## BaCN2 (R-3m)
DFT-PBEsol results
volume: 19.9 Å3/atom

## cubic BaFeO3 (Pm-3m), at 1.5 gigapascals
DFT-PBEsol results
volume: 11.6 Å3/atom
experiment: BaFeO3 (R3m) at ambient pressure: volume = 13.08 Å³/atom (293 K, diffraction)

## Sc4TiVNi6 (C2/m), at 15 gigapascals
vdW-DF-C09 results
theoretical energy band gap: 0.00 eV

## ordered YIn0.5Al0.5N2 (P3m1)
DFT-PBEsol results
remark: without LO-TO splitting
highest phonon wavenumber at q = 0 (without LO–TO splitting): 744 1/cm

## CuPS3 (P42/mnm), uniaxial strain ε = +1.2% along [001]
DFT-HSE06 results
theoretical minimum direct band gap: 2.407 eV
experiment: unstrained CuPS3 (P42/mnm): band gap = 2.2 eV (298 K, UV-vis diffuse reflectance)

## Hf5Ni (P4/mmm), on the lattice of Hf5Pd
DFT-r2SCAN results
DOS near E_F (about ±0.2 eV): 1.011 states/eV per atom

## Ca2Cu2AsSb (P-6m2), +1.2% biaxial strain in the (10-10) plane
DFT-PBEsol results
remark: without LO-TO splitting
highest phonon wavenumber at q = 0 (without LO–TO splitting): 239 1/cm

## VSTe (P3m1)
rVV10 results
lowest zone-centre optic mode frequency (negative when imaginary): 19.12 1/cm

## K2PtH4 (I4/mmm)
PET-MAD-S 1.6 (machine-learned potential) results
heat of formation: -0.47 eV/atom

## CaMgAsH (P4/nmm)
TPSSh results
theoretical minimum direct band gap: 1.875 eV

## beta-TeO3, ε_biax = -2% in the (0001) plane
DFT-PBEsol results
energy relative to the unstrained structure: 4.559 meV atom⁻¹
direction-averaged in-plane stress σ_ip (positive for tension): -2.856 GPa

## SrGa4O7 (C2/c), uniaxial strain ε = -0.75% along [010]
DFT-PBEsol results
energy relative to the unstrained structure: 0.289 meV atom⁻¹
axial stress under uniaxial loading (tensile positive): -0.861 GPa

## Sc3O4Br (P4/mmm)
MACE-MPA-0 (machine-learned potential) results
volume: 14.6 Å3/atom

## wolframite-type InVO4 (P2/c)
DFT-HSE06 results
theoretical minimum direct band gap: 3.037 eV

## AgInTe2 (R3m)
DFT-PBEsol results
DOS near E_F (about ±0.2 eV): 0.184 states/eV per atom
mean Fermi velocity ⟨v_F⟩: 3.602 10⁵ m/s
Hill-averaged shear modulus G_H: 10.55 GPa
E_VRH: 29.23 GPa
ΔE relative to I-42d: 51.56 meV atom⁻¹
Poisson's ratio (Hill): 0.386

## Ti4GaSiN2 (P-6m2)
DFT-PBEsol results
room-temperature resistivity: 23.0 μΩ cm